Computed values

DFT (PBEsol) predicts that δ-Pd2Al3 (space group P-3m1) (-1% uniaxial strain along [1-100]) has a mean density of states in a window of roughly ±0.2 eV centred on E_F of 0.231 states/eV per atom, a total energy per atom referenced to zero strain of 0.912 meV atom⁻¹ and a uniaxial stress (tension positive) of -1.809 GPa.
r²SCAN+rVV10 predicts that SnGe2S3 (space group No. 11) has a formation energy per atom of -0.4 eV per atom.
SevenNet-l3i5 (machine-learned potential) predicts that Co3LiC (space group No. 221) has a formation energy per atom of -0.1 eV per atom.
DFT (r2SCAN) predicts that Au2Cr (space group No. 62) (remark: not the ground state) has a formation energy per atom of 0.0 eV per atom.
OFR2 predicts that Zn2Al (space group Immm) has a V/N of 15 Å3/atom.
vdW-DF-cx gives VSe5 (space group No. 63) (ferromagnetic) (remark: doubtful) a mean density of states in a window of roughly ±0.4 eV centred on E_F of 0.273 states/eV per atom.
DFT (r2SCAN) predicts that a freestanding sheet of Sn3S4Se2 has a calculated band gap of 1.3 eV.
DFT (r2SCAN) predicts that TiYF6 (space group No. 225) has a length of lattice vector a of 8.283 Å, a density of 2.931 g/cc, a mean nearest-neighbour distance of 1.995 Å, a distance from fluorine to the closest atom in its first coordination shell of 1.970 Å and a maximum first-shell F–neighbour separation r_max of 2.172 Å.
DFT-LDA predicts that CsHg2TlTe4 (space group I222) (remark: doubtful: it includes the strain energy of another functional's geometry) has a formation energy per atom of -0.2 eV per atom.
GW (G₀W₀@r²SCAN) gives a freestanding sheet of GeBiSbS4 a calculated band gap of 0.8 eV.
r²SCAN+D3(BJ) predicts that ordered Ta0.5Nb0.5I3Br (space group No. 5) (remark: doubtful) has a directionally averaged hole effective mass (harmonic mean) of 0.751 m0.
HSE06+D3 predicts that CF4 (space group No. 15) has an average electron effective mass of 0.67 m0.
r²SCAN+D3(BJ) gives C18H4F4N4S4 (space group No. 2) (at 1.5 gigapascals) a V/N of 11 Å3/atom. In the lab, C18H4F4N4S4 (P-1) at ambient pressure shows a volume of 12.15 Å³/atom (93 K, diffraction).
hybrid DFT (HSE06) gives GaCr (space group No. 227) (in the unit cell of CrAl) a calculated band gap of 0.0 eV.
PET-OMAD-S+D3(BJ) (machine-learned potential) gives ordered In0.2Al0.8P0.8As0.2 (space group No. 82) an elastic stiffness coefficient c44 of 50.78 GPa, a Poisson's ratio ν_H in the Hill approximation of 0.298, an empirically estimated Vickers hardness of 5.686 GPa, a longitudinal sound speed in the polycrystalline material of 6.304 km s⁻¹, a polycrystalline transverse sound velocity of 3.379 km s⁻¹ and an elastic-constant Debye temperature T_D of 405.8 K.
rVV10 gives MoW2Se2Te4 (space group No. 156) a length of lattice vector a of 3.508 Å, a c-axis lattice parameter of 21.43 Å, a density of 8.229 g/cc and a mean nearest-neighbour distance of 2.704 Å.